Calculated properties

When BaZnOTe [P6_3mc, #186] is calculated with MACE-MPA-0+D3(BJ) (machine-learned potential) (remark: without LO-TO splitting), the maximum zone-center phonon frequency (no LO-TO splitting) is 570 cm-1.
In experiments on NO2 (Im-3) at ambient pressure, the highest zone-centre phonon is 1724 cm⁻¹ (Raman). We ran HSE06+D3 on NO2 [P-1] (at 2 GPa) (remark: without LO-TO splitting) and found that its maximum zone-center phonon frequency (no LO-TO splitting) is 1905 cm-1.
We ran CHGNet 0.3.0 (machine-learned potential) on ordered Ga0.75Al0.25N [I-42m, #121] (uniaxial strain ∥ [001]: -1.5%) (remark: without LO-TO splitting) and found that its maximum zone-center phonon frequency (no LO-TO splitting) is 636 cm-1.
When K2Na2PbO4 [C2/m] is calculated with MACE-MPA-0 (machine-learned potential) (remark: without LO-TO splitting), the maximum zone-center phonon frequency (no LO-TO splitting) is 453 cm-1.